DFT results

MnIr3 in P4/mmm / HSE (remark: not the ground state) / calculated E_gap 0.00 eV
tetragonal Ag₄TiTe₄ in I4̄2m, No. 121 / HSE / calculated E_gap 1.56 eV
rhombohedral HgGa₄Sb₄S in R3m, No. 160 / r²SCAN (remark: doubtful: the gap is so narrow that the bands may be crossed or inverted) / calculated E_gap 0.14 eV
monoclinic Sc₆BiSbPS₃ in C2, No. 5 / rev-vdW-DF2 / calculated E_gap 0.00 eV
rhombohedral Cd₃S₂Se in R3m, No. 160 / DD-r²SCANH / calculated E_gap 1.95 eV
cubic Fe₂Pd in Fd3̄m, No. 227 / HSE / calculated E_gap 0.00 eV
trigonal HgTe (mercury(II) telluride) in P3₂21, No. 154 / GGA-PBEsol / calculated E_gap 0.35 eV [expt.: HgTe (F-43m): band gap = 0 eV (a semimetal, at an unstated temperature)]
monoclinic AlGa₂P₂Sb in Cm, No. 8, +2% biaxial strain in the (100) plane / TASK / calculated E_gap 1.46 eV
monoclinic AlGaS₂F₂ in Pm, No. 6 / r²SCAN+D3(BJ) / calculated E_gap 4.12 eV
BaSr2W2O9 in R3m / GGA-PBEsol / calculated E_gap 2.65 eV
monoclinic Te₄Sb₃AsSe₂ in Cm, No. 8 / HSE06+D3(BJ) / calculated E_gap 0.30 eV
tetragonal Co₄Ni₄AsP₃ in I4mm, No. 107 / GGA-PBEsol / calculated E_gap 0.00 eV